Calculated properties

| compound | symmetry | case | method | remark | result | experiment |
|---|---|---|---|---|---|---|
| AgLi<sub>2</sub>Sn | Fm-3m | - | WC | - | density of states within about 0.2 eV of the Fermi energy 0.294 states/eV per atom; mean carrier speed at the Fermi energy 10.60 10⁵ m/s | - |
| Hf<sub>2</sub>OTi<sub>2</sub> | P-3m1 | on the lattice of Hf2Zr2O | TPSS | - | density of states within about 0.2 eV of the Fermi energy 0.965 states/eV per atom | - |
| TiZnZr<sub>2</sub> | P4<sub>2</sub>/mmc | on the lattice of Zr2TiAu | DFT-LDA | - | density of states within about 0.2 eV of the Fermi energy 1.054 states/eV per atom | - |
| TeTi<sub>3</sub> | Pm-3n | - | DFT-LDA | - | density of states within about 0.2 eV of the Fermi energy 1.546 states/eV per atom | - |
| YZrLi2 | Fm-3m | on the lattice of YZrZn2 | WC | - | density of states within about 0.2 eV of the Fermi energy 1.319 states/eV per atom | - |
| Mn2PtSn | F-43m | - | r2SCAN meta-GGA | not the ground state | density of states within about 0.2 eV of the Fermi energy 1.042 states/eV per atom; mean carrier speed at the Fermi energy 2.326 10⁵ m/s; DOS spin polarization near E<sub>F</sub> -71.44 %; maximum local spin moment 4.167 μ_B | - |
| Sr2Cu3Ge | R-3m | on the lattice of Sr2Pd3Ge | vdW-DF-cx | - | density of states within about 0.2 eV of the Fermi energy 0.418 states/eV per atom | - |
| Ba<sub>2</sub>CuIr | R3m | +1.5% biaxial strain in the (0001) plane | DFT-LDA | - | density of states within about 0.2 eV of the Fermi energy 0.393 states/eV per atom; mean carrier speed at the Fermi energy 2.888 10⁵ m/s; E(ε) − E(0) 4.170 meV atom⁻¹; ⟨σ<sub>∥</sub>⟩ (tension positive) 1.595 GPa | - |
| AgO<sub>2</sub>Pd | Pmmm | +1% biaxial strain in the (001) plane | DFT-LDA | - | density of states within about 0.2 eV of the Fermi energy 0.423 states/eV per atom; mean carrier speed at the Fermi energy 3.297 10⁵ m/s | - |
| AsSc<sub>2</sub> | P-62m | - | HSE06 hybrid DFT | doubtful: the average over energy may be far from the value at the Fermi level itself, and can even change the other way | density of states within about 0.2 eV of the Fermi energy 0.781 states/eV per atom | - |
| Ag<sub>3</sub>InMg<sub>4</sub> | P4/mmm | - | DFT (PBEsol) | - | density of states within about 0.2 eV of the Fermi energy 0.267 states/eV per atom | - |
| Al<sub>4</sub>N<sub>2</sub>PSb | Cm | - | DFT (PBEsol) | - | density of states within about 0.2 eV of the Fermi energy 0.259 states/eV per atom | - |
| Ti3Ni3GeSi2 | P-62m | on the lattice of Ti3Pd3GeSi2 | r2SCAN meta-GGA | - | density of states within about 0.2 eV of the Fermi energy 0.575 states/eV per atom | - |
| CaMn<sub>2</sub>P<sub>2</sub> | P-3m1 | +1.5% uniaxial strain along [0001], other dimensions held | DFT (PBEsol) | - | density of states within about 0.2 eV of the Fermi energy 0.659 states/eV per atom; DOS spin polarization near E<sub>F</sub> 16.38 %; maximum local spin moment 1.694 μ_B; E(ε) − E(0) 1.986 meV atom⁻¹; uniaxial tensile stress (negative in compression) 2.630 GPa | unstrained CaMn2P2 (P-3m1): ordered moment 4.2 μB (single crystal, for Mn, 6 K, single-crystal neutron diffraction) |
| Mo<sub>8</sub>W | I4/mmm | - | BEEF-vdW | - | density of states within about 0.2 eV of the Fermi energy 0.620 states/eV per atom | - |
| Mn<sub>2</sub>SnTe<sub>4</sub> | Cmmm | - | HSE06 hybrid DFT | not the ground state | density of states within about 0.2 eV of the Fermi energy 0.146 states/eV per atom; maximum local spin moment 4.602 μ_B | - |
| S<sub>2</sub>SeSn<sub>2</sub>Te | P3m1 | - | rMS-RPBEl | - | density of states within about 0.2 eV of the Fermi energy 0.265 states/eV per atom | - |
| Y3In2Al | P4/mmm | - | DFT (PBEsol) | - | density of states within about 0.2 eV of the Fermi energy 0.556 states/eV per atom; Drude plasma energy ħω_p averaged over directions 3.307 eV; ab-plane unscreened plasma frequency 3.683 eV; ρ × λ (directional average) 27.43 10⁻¹⁶ Ω m²; ρλ perpendicular to the c-axis 22.27 10⁻¹⁶ Ω m²; ρλ figure of merit for c-axis transport 51.10 10⁻¹⁶ Ω m² | - |
| CoP<sub>2</sub>W | P6<sub>3</sub>/mmc | - | HSE06 hybrid DFT | - | density of states within about 0.2 eV of the Fermi energy 0.339 states/eV per atom | - |
| GeInPt<sub>6</sub> | I-42m | - | DFT (PBEsol) | - | density of states within about 0.2 eV of the Fermi energy 0.512 states/eV per atom | - |
| BiCdCs | P4/nmm | - | WC | - | density of states within about 0.2 eV of the Fermi energy 0.133 states/eV per atom | - |
| Ga<sub>2</sub>InSb<sub>2</sub> | P-3m1 | - | WC | - | density of states within about 0.2 eV of the Fermi energy 0.393 states/eV per atom | - |
| In2AuBi3 | Cm | - | HSE06 hybrid DFT | - | density of states within about 0.2 eV of the Fermi energy 0.430 states/eV per atom | - |
| CaGa3Al | I4mm | on the lattice of BaGa3Al | WC | - | density of states within about 0.2 eV of the Fermi energy 0.310 states/eV per atom | - |
| C<sub>3</sub>NbTaV<sub>2</sub> | R3m | - | WC | - | density of states within about 0.2 eV of the Fermi energy 0.526 states/eV per atom | - |
| CNi<sub>2</sub> | I4/mcm | at 8 GPa | r²SCAN+SOC | - | density of states within about 0.2 eV of the Fermi energy 0.325 states/eV per atom | - |
| ScAuZnIn | F-43m | - | DFT (PBEsol) | - | density of states within about 0.2 eV of the Fermi energy 0.332 states/eV per atom; mean carrier speed at the Fermi energy 7.700 10⁵ m/s; Voigt–Reuss–Hill shear modulus 29.06 GPa; Young's modulus E in the Hill approximation 79.62 GPa; elastic stiffness c11 116.5 GPa; elastic stiffness c12 94.94 GPa | - |
| AlAs<sub>5</sub>B<sub>4</sub> | R3m | - | GFN1-xTB (tight binding) | - | density of states within about 0.2 eV of the Fermi energy 0.058 states/eV per atom | - |
| HfZr3N4 | Pm-3m | - | r2SCAN meta-GGA | - | density of states within about 0.2 eV of the Fermi energy 0.320 states/eV per atom | - |
| CN<sub>2</sub>Ta<sub>3</sub>Zr<sub>3</sub> | P3m1 | on the lattice of Ta3Nb3CN2 | r2SCAN meta-GGA | - | density of states within about 0.2 eV of the Fermi energy 0.471 states/eV per atom | - |
| AlSiY | P-6m2 | - | HSE06 hybrid DFT | - | density of states within about 0.2 eV of the Fermi energy 0.143 states/eV per atom | - |
| HRhTe<sub>2</sub> | Pmn2<sub>1</sub> | - | r2SCAN meta-GGA | - | density of states within about 0.2 eV of the Fermi energy 0.244 states/eV per atom | - |